Computed values

Calculations on SnSiO4 (Cmmm) ((100)-plane biaxial strain: -4.5%, cell clamped out of plane) with PBEsol (remark: without LO-TO splitting) yield a highest Γ-point phonon frequency of 959 cm-1.

Calculations on a sheet of W2Se3S with PBE yield a lowest optical phonon frequency at Γ (imaginary shown as negative) of 101.9 cm-1.

With PET-OMAD-S (machine-learned potential), we obtain for W3HfO8 (P2/m) a V/N of 11.4 Å³/atom.

With LDA, we obtain for tantalum monosulfide (P63/mmc) a DOS within ~0.2 eV of EF of 0.591 states/eV per atom and a Fermi velocity averaged over the Fermi surface of 5.986 10⁵ m/s.

With WC, we obtain for Au3Cu5Sn8 (Pm) (ε_[001] = +2%, uniaxial) a DOS within ~0.4 eV of EF of 0.326 states/eV per atom.

Calculations on Al3B5As8 (P3m1) with PET-OMAD-S (machine-learned potential) (remark: doubtful: it includes the strain energy of another functional's geometry) yield a ΔHf of 0.22 eV per atom.

Calculations on InSbSe4 (Cmmm) with r2SCAN yield a DOS within ~0.2 eV of EF of 0.376 states/eV per atom.

Calculations on Zn3S2Se (P3m1) (+1.2% biaxial strain in the (0001) plane) with Stillinger-Weber (force field) yield a strain-induced change in total energy of 2.416 meV/atom and an average in-plane normal stress (+ tensile, − compressive) of 1.555 GPa.

Calculations on InGaS2 (R3m) ((0001) in-plane biaxial strain of -2%) with PBE+D3(BJ) (remark: without LO-TO splitting) yield a highest Γ-point phonon frequency of 336 cm-1.

Calculations on Mg3Hg5S7Se (P3m1) with optB88-vdW (remark: doubtful: it includes the strain energy of another functional's geometry) yield a ΔHf of -0.70 eV per atom.

Calculations on RuCoNiSi6 (Imm2) (+1% biaxial strain in the (001) plane, other dimensions held) with PET-OMat-S (machine-learned potential) yield a strain-induced change in total energy of 3.114 meV/atom and an average in-plane normal stress (+ tensile, − compressive) of 3.528 GPa.

Calculations on lonsdaleite germanium (ε_[11-20] = +1.6%, uniaxial) with GFN1-xTB (tight binding) yield a V/N of 24.5 Å³/atom. Experiment gives unstrained Ge (Fd-3m) a volume of 22.64 Å³/atom (298 K, diffraction).

Calculations on Pb3Si5 (Pmm2) with PET-OMat-S (machine-learned potential) yield a V/N of 27.5 Å³/atom.

Calculations on a two-dimensional crystal of WSSe with MS2 yield an ionization potential of 5.53 eV.

Calculations on a sheet of Ge2BiSb3Te8 (+1.5% biaxial strain in its plane) with PBE yield a strain-induced change in total energy of 3.075 meV/atom and an average in-plane stress (tensile positive) of 1.461 N/m.

Calculations on cubic hafnium oxide (Fm-3m) (external pressure of 8 GPa) with MS2 yield a calculated lowest direct band-gap energy E_dir of 4.077 eV. In experiments on HfO2 (monoclinic, P21/c) at ambient pressure, the smallest direct gap is 5.61 eV (powder, 300 K, diffuse reflectance).

Calculations on Ga2AlN3 (P63mc) with PET-OMAD-S (machine-learned potential) yield a ΔE relative to the P3m1 ordered structure (33% unlike pairs) of 0.104 meV/atom.

Calculations on Ta2SiGe (Pmmm) with PET-OMat-S (machine-learned potential) yield a bulk modulus B of 164 GPa.

With LDA, we obtain for NaPbSi (P63/mmc) (lattice fixed to that of InPbSi) a calculated band gap of 0.00 eV.

With r2SCAN, we obtain for marcasite-type osmium diphosphide (ε_[100] = -2%, uniaxial) a V/N of 14.7 Å³/atom. In the lab, unstrained OsP2 (Pnnm) shows a volume of 14.64 Å³/atom (diffraction).

With PBEsol, we obtain for MgZnSi2O6 (R3) (+1.5% biaxial strain in the (10-10) plane) an electron effective mass m* of 0.37 m_0.

Calculations on Fe2VF9 (P-3m1) with PBE+U yield a ΔHf of -2.86 eV per atom.

Calculations on TaW2 (I4/mmm) with PBEsol (remark: without LO-TO splitting) yield a highest Γ-point phonon frequency of 210 cm-1.

With HSE06@PBE, we obtain for SnSrHf2O6 (P4/mmm) (external pressure of 3 GPa) a calculated lowest direct band-gap energy E_dir of 4.251 eV.

Calculations on SiC (Imm2) (-4.5% biaxial strain in the (001) plane, other dimensions held) with GFN1-xTB (tight binding) yield a calculated lowest direct band-gap energy E_dir of 0.807 eV. In experiments on unstrained SiC (cubic, F-43m), the smallest direct gap is 6.0 eV (300 K).

With PBE, we obtain for tetragonal diplatinum silicide (external pressure of 10 GPa) a relative volume change of -4.242 %.

Calculations on Ge15Si (Pm) (ε_[010] = -4.5%, uniaxial) with MACE-MPA-0 (machine-learned potential) yield a V/N of 22.7 Å³/atom.

Calculations on Fe9Pt2Pd (P4/mmm) with EAM (force field) yield a lowest optical phonon frequency at Γ (imaginary shown as negative) of 73.37 cm-1.

Calculations on SnSi3 (P3m1) (ε_[11-20] = -1.6%, uniaxial) with LDA (remark: without LO-TO splitting) yield a highest Γ-point phonon frequency of 463 cm-1.

Calculations on Zr3TiPt4Si4 (Pm) (-1% biaxial strain in the (001) plane) with PET-MAD-S 1.6 (machine-learned potential) yield a strain-induced change in total energy of 2.966 meV/atom and an average in-plane normal stress (+ tensile, − compressive) of -3.034 GPa.

Calculations on SnWTe4 (P2/m) with PET-OMAD-S (machine-learned potential) yield a lowest optical phonon frequency at Γ (imaginary shown as negative) of 45.26 cm-1.

With optB88-vdW, we obtain for TiTaSe2Te2 (Pm) (remark: doubtful: it relaxed to a cell whose proportions differ from the given one's by over 8%) a ΔHf of -0.76 eV per atom.